With PBEsol+DMFT, we obtain for a neutral vacant Mn site (Va$_{\mathrm{Mn}}$) (next to 3 Ge, 2 Mn and 3 Si) in Mn$_{10}$Ge$_3$Si$_3$ (P$\bar{6}$2m) (32-atom supercell) a largest lasting moment of a d shell in the paramagnet of 3.011 μB and a largest instantaneous moment of a d shell of 3.293 μB.
With HSE, we obtain for HfSn$_2$GeO$_8$ (0 1 0) (Cmmm) (10.0 Å thick layer) a calculated band gap of 3.10 eV.
Calculations on the (11-20) surface of Pt7Ni2 (P-31m) (7.1 Å film) with r²SCAN yield a density of states within about 0.2 eV of the Fermi level of 1.052 states/eV per atom, a spin polarisation near the Fermi level of -34.01 % and a largest spin moment on one atom of 1.256 μB.
With r²SCAN+SOC, we obtain for Ta$_2$MoGa (1 1 0) (P4/mmm) (7.0 Å thick layer) a work function of 4.93 eV.
Calculations on EuCd$_2$Sb$_2$ (P$\bar{3}$m1) with GGA-PBEsol yield a lattice constant a of 4.694 Å and a lattice constant c of 7.446 Å. As measured, it has a = 4.703, c = 7.727 Å (trigonal layered, CaAl2Si2 type, single crystal, 300 K, single-crystal X-ray diffraction).
Calculations on ScPt$_2$Si$_2$ (P4/nmm) with GGA-PBEsol (remark: without LO-TO splitting) yield a highest zone-center phonon frequency of 460 cm⁻¹.
Calculations on a substitutional Au impurity at the Mg site (Au$_{\mathrm{Mg}}$) (4-fold site) in Mg$_2$TiO$_4$ (P4$_1$22) (1 in every 8 substituted) with HSE yield a lattice constant a of 5.988 Å, a lattice constant c of 8.553 Å, a mean distance from the doped site to its 4 nearest neighbours of 2.187 Å and a change in volume per atom of 2.556 %.
Calculations on Lu$_6$IrTe$_2$ (P$\bar{6}$2m) with MACE-MPA-0 (machine-learned potential) (remark: doubtful: the cell is unstable against strain in DFT) yield an elastic constant C44 of 40.87 GPa, a Poisson's ratio (Hill average) of 0.340, a longitudinal speed of sound in a polycrystal of 3.233 km/s, a transverse speed of sound in a polycrystal of 1.590 km/s and an elastic Debye temperature of 180.3 K.